1. YMn6GaGe5 (P-6m2), double counting: fixed, kelvin: 600: PBEsol+DMFT at 600 K with a fixed double counting, paramagnetic band gap of the paramagnetic state from DMFT 0.0 eV, largest dynamically screened local magnetic moment along a single axis in the paramagnetic phase (DMFT) 2.3 μB, largest instantaneous local magnetic moment along one axis from DMFT 2.88 μB
2. Ge2SiO6 (Pmc21): r²SCAN+rVV10 ΔE_f -2.16 eV per atom
3. VCl2·2H2O (C2/m): HSE06+D3 calculated minimum direct energy gap 4.23 eV, density ρ 2.39 g/cm^3
4. Sr2FeOsO6 (P-1): r²SCAN maximum on-site magnetic moment 3.79 μB, saturation magnetic polarisation J_s 0.00 T, energy of the lowest non-ferromagnetic order relative to the ferromagnetic state -253 meV per magnetic atom
5. U2GeN2 (P-3m1): GGA-PBE ΔE_f -1.02 eV per atom
6. Mn6Au2Sn (P4/nmm): r²SCAN ΔE_f -0.22 eV per atom
7. Li2Be2GeO5 (Pna21): r²SCANh net magnetic moment μ 0.00 Bohr magnetons per atom
8. MoSCl (P-1): mBJ calculated TB-mBJ direct–fundamental bandgap difference ΔE_g 0.41 eV
9. Rb2K2RuO4 (C2/m): r²SCAN calculated energy band gap 0.75 eV
10. MnWO4 (I41md): r²SCAN+U transport spin polarization for the optimal current direction 0.0 %, maximum altermagnetic splitting ΔE_max 0.00 eV, average altermagnetic (AM) splitting of opposite-spin bands 0.000 eV, altermagnetic (AM) stabilisation energy ΔE = min(E_non-AM) − min(E_AM) -1.3 meV per magnetic atom
11. Co2O(PO4) (P4122): r²SCAN+U maximum altermagnetic splitting ΔE_max 0.34 eV, average altermagnetic (AM) splitting of opposite-spin bands 0.075 eV, altermagnetic (AM) stabilisation energy ΔE = min(E_non-AM) − min(E_AM) 19.5 meV per magnetic atom
12. Nb2Mn2FeB2 (Pmmn): r²SCAN ΔE_f -0.45 eV per atom
13. NdNiAs (P63/mmc): GGA-PBE (remark: 4f moments left out) net magnetic moment μ 0.00 Bohr magnetons per atom
14. ScTi3S6 (C2/m): r²SCAN ΔE_f -1.77 eV per atom
15. LiLa2NiO5 (Ima2): r²SCAN density ρ 6.10 g/cm^3, energy relative to the most stable decomposition products 55 meV/atom, cohesive energy E_c 5.86 eV per atom
16. Nb2NiOs5 (I4/mmm): r²SCAN net magnetic moment μ 0.00 Bohr magnetons per atom
17. BiAl3O6 (P-3): r²SCAN+rVV10 ΔE_f -2.80 eV per atom
18. Mg4Ni2U2O11 (I4/mmm): r²SCAN+U density ρ 6.07 g/cm^3
19. Ba2NiRhO6 (R-3m): r²SCAN+U density ρ 6.59 g/cm^3, energy relative to the most stable decomposition products 19 meV/atom
20. VRu4Be3 (Im-3m): LDA volume per atom 11.0 Å^3/atom
21. Y2PtTe2 (P-3m1): GGA-PBE calculated energy band gap 0.15 eV
22. LiCa (Pm-3m): r²SCAN calculated energy band gap 0.00 eV
23. Ta2NbCl7 (I4/mmm): r²SCAN+rVV10 density ρ 4.86 g/cm^3, energy relative to the most stable decomposition products 42 meV/atom, cohesive energy E_c 4.80 eV per atom
24. NaPd2H2 (P6/mmm): r²SCAN H s partial density of states at the Fermi level 0.028 per eV per atom of any kind
25. CaMg2 (P63/mmc): r²SCAN volume per atom 28.3 Å^3/atom; vs experiment: volume 28.62 Å³/atom (diffraction)
26. NaGeAsO5 (P1): r²SCAN density ρ 4.72 g/cm^3, energy relative to the most stable decomposition products 35 meV/atom, cohesive energy E_c 4.43 eV per atom
27. SrHg2InTe4 (P222): r²SCAN density ρ 6.82 g/cm^3, energy relative to the most stable decomposition products 59 meV/atom, cohesive energy E_c 2.46 eV per atom
28. CeCrOsO6 (Pna21): r²SCAN+U net magnetic moment μ 0.00 Bohr magnetons per atom
29. Cs2SnAs2 (Ibam): HSE calculated energy band gap 1.57 eV
30. Li2MnAuF8 (P-1): r²SCAN+U+rVV10 ΔE_f -2.40 eV per atom
31. Sr4Mn3SnO12 (Im-3m): r²SCAN+U maximum on-site magnetic moment 2.53 μB, saturation magnetic polarisation J_s 0.00 T, energy of the lowest non-ferromagnetic order relative to the ferromagnetic state -38 meV per magnetic atom
32. spinel Ni2GeO4: GGA-PBE maximum on-site magnetic moment 1.53 μB, saturation magnetic polarisation J_s 0.00 T, energy of the lowest non-ferromagnetic order relative to the ferromagnetic state -17 meV per magnetic atom; vs experiment: ordered moment 2.2 μB (spinel, for Ni, neutron diffraction)